| crystal | space group | method | computed direct band gap [eV] | expt. |
|---|---|---|---|---|
| CdNiCs$_2$H$_6$ | Fm$\bar{3}$m, cubic | r2SCAN+rVV10 | 1.79 | - |
| CuScS2 | P1 | r²SCAN | 1.45 | CuScS2 (P3m1): smallest direct gap 2.3 eV (optical absorption) |
| K4Ag2Te3 | Cmcm | HSE | 2.70 | - |
| TlF-I | P4/nmm | optB86b-vdW | 2.95 | - |